Computed values

| compound | symmetry | case | method | remark | result | measured |
|---|---|---|---|---|---|---|
| BaCuAs | P63/mmc, no. 194 | neutral interstitial copper (Cu_i), 24-atom cell | SG4 | - | density of states within about 0.4 eV of the Fermi level 0.302 states/eV per atom | - |
| Zr3Ti2S10 | C2/m, no. 12 | 2D sheet, 2 layers | HISS | - | ionization energy 7.23 eV | - |
| HfV6Sn6 | P6/mmm, no. 191 | (10-11) slab, 4.1 Å film | PET-MAD-S 1.6 (machine-learned potential) | - | surface energy 1.37 J/m2 | - |
| BaCu2In | R-3m, no. 166 | (11-20) slab, 9.0 Å film | HSE | - | work function 3.14 eV | - |
| Fr2KYBr6 | Fm-3m | (110) surface, 16.5 Å film | r²SCAN | - | electron affinity 1.86 eV | - |
| Ba3IrO6 | C2/m | - | HSE | not the ground state | largest spin moment on one atom 1.482 μB | - |
| WCr5 | C2/m | (110) surface, 11.0 Å film | r²SCAN | - | surface energy 3.74 J/m2 | - |
| BaZnO2 | Pna21, no. 33 | (1 0 0) slab, 12.6 Å film | HSE | - | surface energy 0.46 J/m2 | - |
| Ti3Pt | Pm-3n, no. 223 | - | SCAN+rVV10 | - | density of states within about 0.4 eV of the Fermi level 1.149 states/eV per atom | - |
| KNaMoO2F4 | P4/nmm, no. 129 | (1 0 0) slab, 6.0 Å film | HISS | - | theoretical band gap 5.04 eV | - |
| Pd2Cu2Sn | C2/m, no. 12 | - | GGA-PBEsol | - | density of states within about 0.4 eV of the Fermi level 0.396 states/eV per atom | - |
| Ti2VO6 | Pnnm, no. 58 | (1 0 0) slab, 4.7 Å film | GGA-PBEsol | - | net moment 0.11 μB/atom | - |
| Ta3AlB8 | P6/mmm, no. 191 | chlorine atom occupying a boron lattice site (Cl_B) (site 1 of 2), 12.5% Cl | HSE | doubtful: the average over energy may be far from the value at the Fermi level itself, and can even change the other way | density of states within about 0.4 eV of the Fermi level 0.211 states/eV per atom | - |
| Cu2TeSe3 | Cc, no. 9 | - | WC | - | mean electron mass 0.47 m_e | - |
| SnSi4CGe4 | I-4m2, no. 119 | phosphorus atom occupying a carbon lattice site (P_C), 1 in 5 | HSEsol | - | density of states within about 0.4 eV of the Fermi level 0.110 states/eV per atom | - |
| MoTe2 | P63mc, no. 186 | 2D sheet, 2 layers | r²SCAN | - | ionization energy 5.05 eV | MoTe2 (P63/mmc): ionisation energy = 4.9 eV ((0001) face, photoemission) |
| Ca3Cu7Zn2 | C2/m, no. 12 | neutral copper-site vacancy (V_Cu) (7-fold site), 36-atom cell | HSE | - | density of states within about 0.4 eV of the Fermi level 0.372 states/eV per atom | - |
| Sn3Se4 | - | gallium atom occupying a tin lattice site (Ga_Sn) (site 1 of 2) in a sheet, 1 in 12 | GGA-PBEsol | doubtful | substitution energy -0.06 eV | - |
| Ta2W3MoN6 | P3m1, no. 156 | neutral nitrogen-site vacancy (V_N) (next to 3 Mo and 1 W), 48-atom cell, from the pure elements | r2SCAN+SOC | doubtful: it includes the strain energy of another functional's geometry | defect formation energy 0.96 eV | - |
| In3AsS3 | Cm, no. 8 | - | GGA-PBEsol | - | bulk modulus 26 GPa | - |
| SrLa3Al8 | Cm, no. 8 | neutral interstitial lanthanum (La_i), 36-atom cell, from the pure elements | r2SCAN+SOC | doubtful: it includes the strain energy of another functional's geometry | defect formation energy 5.33 eV | - |
| Ba3Ta2TiO9 | P-3m1, no. 164 | - | SevenNet-l3i5 (machine-learned potential) | - | shear modulus (Hill average) 77.45 GPa; Young's modulus (Hill average) 198.4 GPa; elastic constant C11 253.3 GPa; elastic constant C12 98.94 GPa; elastic constant C13 101.1 GPa; elastic constant C33 250.8 GPa | - |
| BaPd5 | P6/mmm | K substituting for Ba, 1 in 6 | MACE-MPA-0 (machine-learned potential) | - | substitution energy 2.29 eV | - |
| ScVP2O8 | C2/m, no. 12 | neutral oxygen-site vacancy (v_O) (site 3 of 3), 36-atom cell | r2SCAN+D3(BJ) | - | net spin moment of the cell 6 μB; largest spin moment on one atom 1.615 μB | - |
| SnPtTa4Te12 | P-1, no. 2 | - | PET-OMat-S (machine-learned potential) | doubtful: it includes the strain energy of another functional's geometry | energy of formation -0.31 eV/atom | - |
| SrFeGa4 | Pmma | - | GGA-PBEsol | - | density of states within about 0.4 eV of the Fermi level 0.626 states/eV per atom; spin polarisation near the Fermi level -20.12 %; largest spin moment on one atom 0.543 μB | - |
| ScHf3Al8 | P3m1, no. 156 | silicon atom occupying an aluminum lattice site (Si_Al) (site 3 of 4), 1 in 24 | r²SCAN | - | density of states within about 0.4 eV of the Fermi level 0.360 states/eV per atom | - |
| Bi2O2BrI | P4mm | sheet, 2 layers | HSE06+D3(BJ) | - | theoretical band gap 2.26 eV | bulk Bi2O2BrI (alloy, P4/nmm): band gap = 1.86 eV (optical absorption edge) |
| Sr6PdNi | P-31c, no. 163 | platinum atom occupying a palladium lattice site (Pt_Pd), 1 in 4 | r²SCAN | - | largest spin moment on one atom 0.168 μB | - |
| Ca2MgAu4Ga3 | P-4m2 | Li substituting for Au (site 1 of 3), 1 in 16 | GGA-PBEsol | - | density of states within about 0.4 eV of the Fermi level 0.469 states/eV per atom | - |
| MgFe2 | P63/mmc, no. 194 | (10-10) slab, 4.1 Å film | r²SCAN | - | net moment 1.83 μB/atom | - |
| MnCo2Ge | Fm-3m | Ni substituting for Ge, 1 in 8 | r2SCAN+rVV10 | doubtful: it includes the strain energy of another functional's geometry | substitution energy 1.42 eV | - |